First-principles data

Formula & Space group & System & observed & Method & Remark & Result \\
\hline
SiGe & P6$_3$/mmc, hexagonal & - & - & r²SCAN & - & bulk modulus B 82 GPa \\
Li$_2$SrSnS$_4$ & I$\bar{4}$2m, tetragonal & [100] axis strained uniaxially by -1.2% & unstrained Li2SrSnS4 (I-42m): band gap = 3.1 eV (powder, optical absorption edge) & GW (G0W0@PBE) & - & calculated bandgap 3.95 eV \\
Ge$_2$Bi$_2$Te$_5$ & Cm, monoclinic & - & - & PBE & - & volume per atom 33.8 A^3/atom \\
Ba$_2$SnPbO$_6$ & P4/mmm, tetragonal & pressure: 2.5 GPa & - & PBEsol & - & calculated bandgap 0.00 eV \\
CuZn2GaS4 & I-42m & -0.75% uniaxial strain along [001] & - & PBEsol & doubtful & average high-frequency dielectric constant 7.173; isotropically averaged refractive index n(λ → ∞) 2.678 \\
SrMg$_2$As$_2$ & P$\bar{3}$m1, trigonal & - & - & SCAN & - & harmonic average of the effective mass of holes over crystal directions 0.296 m_0 \\
TaWO$_4$ & P$\bar{6}$m2, hexagonal & - & - & rev-vdW-DF2 & - & volume per atom 12.0 A^3/atom \\
GePb3 & P2/m & - & - & LDA & - & bulk modulus B 49 GPa \\
Na$_5$Cl$_4$Br & R$\bar{3}$m, rhombohedral & -0.75% equibiaxial strain in (0001) & - & PET-OMat-S (machine-learned potential) & - & volume per atom 23.7 A^3/atom \\
PbMgSeTe & R3m & - & - & PET-OMat-S (machine-learned potential) & - & bulk modulus B 44 GPa \\
K$_3$Ca$_2$SbO$_6$ & Fddd, orthorhombic & under +2.25% shear between [001] and [010] & - & PET-OMat-S (machine-learned potential) & - & strain-induced change in total energy 1.062 meV per atom; shearing stress 0.964 GPa \\
antifluorite lithium telluride & - & - & - & PBE & - & calculated bandgap 2.47 eV \\